First-principles data

PET-OMAD-S (machine-learned potential) gives Ta<sub>3</sub>Al<sub>5</sub> (Cmmm, #65) an average volume per atom of 16.0 Å³/atom.

optB86b-vdW gives PbSnSSe (R3m) (at 2 GPa) an average volume per atom of 25.8 Å³/atom.

GGA-PBEsol gives ordered Cs<sub>0.5</sub>Na<sub>0.5</sub>MgSb<sub>0.25</sub>As<sub>0.75</sub> (I4mm, #107) ((001)-plane biaxial strain: -3.6%) an average volume per atom of 28.5 Å³/atom.

mBEEF gives Zr<sub>3</sub>Pt<sub>3</sub>Ge<sub>2</sub>C (I-4m2, #119) an average volume per atom of 18.2 Å³/atom.

r²SCAN predicts that L10 ZnPt (P4/mmm) has an average volume per atom of 14.2 Å³/atom. In experiments on it, the volume is 14.40 Å³/atom (diffraction).

GGA-PBEsol predicts that CaRuIrSi<sub>2</sub> (I-4m2, #119) has an average volume per atom of 16.5 Å³/atom.

PET-OMat-S (machine-learned potential) gives TiCoCuSn (F-43m, #216) an average volume per atom of 14.5 Å³/atom.

PET-OMAD-S+D3(BJ) (machine-learned potential) predicts that Hf<sub>2</sub>SnS<sub>2</sub>Se<sub>4</sub> (P3m1, #156) ((0001)-plane biaxial strain: +3%) has an average volume per atom of 23.1 Å³/atom.

r²SCAN predicts that Nb<sub>3</sub>Ru (Fm-3m, #225) (at 15 GPa) has an average volume per atom of 15.6 Å³/atom.

r²SCAN gives AgGaBr<sub>4</sub> (C2, #5) an average volume per atom of 33.3 Å³/atom.

GGA-PBEsol gives ZnTi<sub>2</sub>Mo (P4/mmm, #123) an average volume per atom of 15.3 Å³/atom.

r²SCAN gives NiCo<sub>2</sub>SiGe (P-6m2, #187) an average volume per atom of 12.0 Å³/atom.

GGA-PBEsol gives κ-Co<sub>3</sub>AlC an average volume per atom of 10.0 Å³/atom.

GGA-PBEsol predicts that TaMoRh<sub>6</sub> (P-6m2, #187) has an average volume per atom of 14.0 Å³/atom.

rVV10 gives Zr4InSnN2 (P-6m2) an average volume per atom of 17.8 Å³/atom.

N12 predicts that RhSn2 (Fm-3m) (-1% biaxial strain in the (001) plane) has an average volume per atom of 20.9 Å³/atom. Experiment gives unstrained RhSn2 (I4/mcm) a volume of 19.37 Å³/atom (diffraction).

LDA gives InAl2P3 (I-4m2) an average volume per atom of 21.5 Å³/atom.

PET-OMat-S (machine-learned potential) predicts that La<sub>3</sub>Y<sub>3</sub>MgIn<sub>2</sub>Al<sub>3</sub> (Imm2, #44) has an average volume per atom of 27.1 Å³/atom.

GGA-PBEsol predicts that Cs<sub>5</sub>AuO<sub>2</sub>Te (P4/mmm, #123) has an average volume per atom of 37.4 Å³/atom.

GGA-PBEsol gives bismuth indate (Pmc2<sub>1</sub>, #26) an average volume per atom of 15.3 Å³/atom. When BiInO3 (Pna21) is measured, the volume is 13.99 Å³/atom (diffraction).

HISS+SOC predicts that Pb<sub>3</sub>Sn<sub>3</sub>S<sub>2</sub>Se<sub>4</sub> (P-3m1, #164) has an average volume per atom of 26.8 Å³/atom.

r²SCAN+D3(BJ)-ATM+SOC gives ordered Zr<sub>2</sub>Sn<sub>0.5</sub>Ge<sub>0.5</sub> (Imma, #74) an average volume per atom of 21.4 Å³/atom.

r²SCAN predicts that Cs2CdGeS4 (I-4) has an average volume per atom of 30.8 Å³/atom.

HSE03 gives ordered Hf<sub>0.75</sub>Zr<sub>0.25</sub>VSn (Amm2, #38) (remark: doubtful: the cells may differ in a second way, such as a distortion that only some of them made, so their differences needn't come from the stated change) an average volume per atom of 19.2 Å³/atom.

PET-MAD-S 1.6 (machine-learned potential) gives Cr<sub>2</sub>Co (Fd-3m, #227) ((111)-plane biaxial strain: -0.5%) an average volume per atom of 11.1 Å³/atom.

r²SCAN gives LiYPdSi (F-43m, #216) an average volume per atom of 16.7 Å³/atom.

r²SCAN predicts that LaY<sub>2</sub>NC<sub>2</sub> (P-3m1, #164) has an average volume per atom of 17.1 Å³/atom.

HSE06 predicts that Ga4NPAs2 (Amm2) has an average volume per atom of 19.1 Å³/atom.

PET-OMat-S (machine-learned potential) gives Ca<sub>2</sub>CuPt<sub>3</sub> (R-3m, #166) an average volume per atom of 18.5 Å³/atom.

HSEsol gives ordered K<sub>2</sub>Sr<sub>2</sub>As<sub>0.5</sub>P<sub>0.5</sub>Bi (I4mm, #107) an average volume per atom of 40.2 Å³/atom.

HSE06 gives Y<sub>2</sub>CuGe (Amm2, #38) an average volume per atom of 22.8 Å³/atom.

r²SCAN+D3(BJ) gives aluminum chloride oxide (Pmmn, #59) an average volume per atom of 14.7 Å³/atom. As measured, AlOCl (Pmmn) has a volume of 16.71 Å³/atom (diffraction).